Computed values

formula, symmetry, system, experimental value, method, remark, result
hexagonal Ir2B, P6_3/mmc, -, -, DFT (r2SCAN), -, mean absorption of a small sphere in water from 700 to 1350 nm 4.8 μm² per μm³; mean absorption of a small sphere in water from 400 to 700 nm 14.5 μm² per μm³
hexagonal yttrium fluoride carbonate, P-62c, -, -, "at 0 K, r2SCAN", -, largest clamped Pockels coefficient r 1.73 pm/V; clamped n³r in the best direction 9.1 pm/V; largest clamped n³r over the permittivity along the field 0.82 pm/V
Cs2CuSbCl6, Fm-3m, -, -, r2SCAN+rVV10, -, density-of-states mass of the electrons 0.96 mₑ; electron mass in the lightest direction 0.38 mₑ; electron mass in the heaviest direction 0.38 mₑ; electrons' distance to the next band at their edge 2.14 eV; density-of-states mass of the holes 1.23 mₑ; hole mass in the lightest direction 0.46 mₑ
rhombohedral TlBiCl2F2, R-3m, -, -, DFT (r2SCAN), -, calculated least direct gap 3.25 eV
orthorhombic RbCaLu(CN2)F4, Pnma, -, -, "HSE06, on the structure from r2SCAN, of the electrons alone, at long wavelengths", -, birefringence in HSE06 0.226; refractive index in HSE06 1.536
Mg4HgO5, P3m1, temperature: 300, -, DFT (r2SCAN), -, mean lattice thermal conductivity with one isotope of each element at 300 K by the Boltzmann equation in r2SCAN 16.87 W/(m K); share of the heat-carrying phonons' scattering that is by four-phonon collisions at 300 K by the Boltzmann equation in r2SCAN 6 %; free path beyond which half of the heat is carried at 300 K by the Boltzmann equation in r2SCAN 22.5 nm
tetragonal NaGeTe, P4/nmm, -, -, DFT (r2SCAN), -, share of sunlight that a flat surface absorbs 49 %; plasmonic quality −ε1/ε2 at 555 nm 0.00; reflectance at 555 nm 52 %; transmittance of daylight through a film 10 nm thick 26 %; contrast of the reflectance between polarisations at 555 nm 21 points
cubic La6PbSn, Fm-3m, -, -, DFT (r2SCAN), -, volume 32.6 Å³ per atom
orthorhombic Ra2AuTl, Amm2, -, -, linear response in PBEsol, -, electron-phonon coupling λ 0.44
tetragonal dititanium trioxide, P-4m2, -, -, r2SCAN+rVV10, -, plasmonic quality −ε1/ε2 at 633 nm 0.26; reflectance at 633 nm 51 %; contrast of the reflectance between polarisations at 633 nm 13 points; transmittance of daylight through a film 10 nm thick 49 %
Cu2NiMnO6, R3, -, -, hybrid DFT (HSE06), -, formation energy -0.93 eV per atom
tetragonal Pt4ZnGaSi, P4/mmm, -, -, DFT (PBEsol), -, volume 14.8 Å³ per atom
cubic LiPt2, Fd-3m, "wavelength: 633, thickness: 10", -, DFT (PBEsol), -, least plasma energy over polarisations 5.58 eV; ratio of the second-greatest to the greatest of the three principal plasma energies 1; reflectance at 633 nm 77 %; plasmonic quality −ε1/ε2 at 633 nm 0.92; lightness L* 88; redness a* 3
rhombohedral CsScSe2, R-3m, "gap: own, wavelength: 589, thickness: 500", -, r2SCAN+rVV10 with independent particles and r2SCAN+rVV10's gap, -, electronic permittivity by independent particles 6.45
tetragonal PrNi2As2, I4/mmm, -, -, "r2SCAN, Reuss's bound at 300 K", -, Reuss bulk modulus at 300 K by r2SCAN 115.6 GPa
tetragonal KAg2As, I4/mmm, -, -, DFT (r2SCAN), -, static dielectric constant 12.7
tetragonal LaIrSiH, P4/nmm, -, -, DFT (r2SCAN), -, phonon-limited resistivity at 300 K along the best direction in r2SCAN 42.97 μΩ cm
CdSeO4, Pmn21, -, -, "at 0 K, r2SCAN+rVV10", -, largest clamped Pockels coefficient r 1.80 pm/V; largest clamped n³r 10.9 pm/V; clamped n³r over the permittivity along the field in the best direction 1.32 pm/V
rhombohedral Ag5BrF4, R-3m, -, -, r2SCAN+rVV10, -, magnetic moment 0.00 μB per atom
orthorhombic TaNbN2Cl2, Pmm2, -, -, r2SCAN+rVV10, -, formation energy -1.42 eV per atom
orthorhombic ScPdGa, Pnma, -, -, DFT (r2SCAN), -, share of sunlight that a flat surface absorbs 42 %; plasmonic quality −ε1/ε2 at 633 nm 0.22; reflectance at 633 nm 52 %; share of daylight that a film 10 nm thick passes 34 %
tetragonal CsKCl2F2, I4mm, -, -, DFT (r2SCAN), -, electronic permittivity by r2SCAN 2.50
orthorhombic CsBi2ClF6, Imm2, -, -, r2SCAN+rVV10, -, static dielectric constant 14.3
BaTiOF4, C2, -, -, DFT (r2SCAN), -, calculated band gap 4.47 eV
monoclinic stannous sulfide, C2/m, -, "SnS (orthorhombic, Pnma): hole mass = 0.95 m_e (density-of-states), electron mass = 0.45 m_e (density-of-states)", "a calculation of effective masses (r2SCAN on HSE06+D3's structure, without spin-orbit coupling)", -, mean hole mass 0.26 mₑ; density-of-states mass of the electrons 0.36 mₑ; electron mass in the lightest direction 0.08 mₑ; electron mass in the heaviest direction 0.86 mₑ; electrons' distance to the next band at their edge 2.54 eV; density-of-states mass of the holes 0.47 mₑ
CuCl, Fm-3m, -, CuCl (P63mc): volume = 21.25 Å³/atom (diffraction), DFT (r2SCAN), -, volume 16.4 Å³ per atom
LaTi2O5F, Cm, -, -, hybrid DFT (HSE06), -, calculated least direct gap 5.12 eV
orthorhombic SbI2Cl, Immm, "gap: HSE06, wavelength: 589, thickness: 500", -, "r2SCAN with independent particles and HSE06's gap, where absorption reaches 1 per μm", "by direct transitions alone, 0.21 eV above the indirect gap", photon energy at which absorption reaches 1 per μm 1.58 eV
SrLaPt2Sb2, Imm2, -, -, DFT (r2SCAN), -, density 9.06 g/cm³; energy above competing phases 26 meV/atom; cohesive energy 4.89 eV/atom; states at Fermi level 0.43 per eV per atom
tetragonal BaZnAsF, P4/nmm, -, -, r2SCAN+rVV10, -, magnetic moment 0.00 μB per atom
orthorhombic KVW2O9, Cmm2, -, -, "r2SCAN, of the electrons alone, at long wavelengths", -, refractive index 2.257; birefringence 0.481
trigonal AsNTeO7, P3, -, -, r2SCAN+D4, -, formation energy -0.79 eV per atom